[rev-vdW-DF2] alpha-SnO (space group P4/nmm), N substituting for O, 25% N: density of states within about 0.4 eV of the Fermi energy = 0.212 states/eV per atom
[GGA-PBE] Nb₅Ge₃ (space group No. 69), neutral Ge monovacancy (10-fold site), 32-atom cell, Nb-rich (remark: doubtful: it includes the strain energy of another functional's geometry): energy of formation = 2.72 eV
[GGA-PBE] Li2PdO2 (space group Immm), (010) surface, 5.7 Å film: ionization potential = 4.20 eV
[GGA-PBE] ScAlN2 (space group R-3m), (11-20) surface, 4.6 Å film: calculated band-gap energy = 0.00 eV
[mBJ] double perovskite strontium nickel molybdate (space group No. 87), N-on-O substitution (4-fold site), 16.7% N: calculated widest gap in the density of states around EF = 0.286 eV, calculated energy of the lowest unoccupied state relative to the highest occupied state = 0.171 eV; vs expt.: Sr2NiMoO6 (I4/m): band gap 2.1 eV (nanostructure, optical absorption)
[GGA-PBEsol] LaSbTe (space group No. 129), (100) face, 4.4 Å film: ionization potential = 4.89 eV
[r²SCAN] ZnHf₃N (space group No. 63): unit cell dimension a = 3.315 angstrom, b = 11.22 angstrom, unit cell dimension c = 8.764 angstrom
[MS2] In6AlGaN8 (space group Cm): electron effective mass = 0.04 m_0
[GGA-PBE] Ni2In3 (space group P-3m1), (10-10) surface, 7.7 Å film: mean nearest-neighbour distance = 2.577 angstrom, extent of the slab's atomic coordinates along the surface normal = 6.448 angstrom, smallest interatomic separation = 2.496 angstrom
[PET-OMat-S (machine-learned potential)] TiHfS₂Se₂ (space group No. 6) (remark: doubtful: it includes the strain energy of another functional's geometry): ΔHf = -1.30 eV per atom
[PBE+D3(BJ)] Cd₃SeTe₂ (space group No. 119), (100) face, 6.7 Å film: ionization potential = 5.25 eV
[GGA-PBEsol] Ca₂GeSn₃O₆ (space group No. 8): calculated band-gap energy = 1.57 eV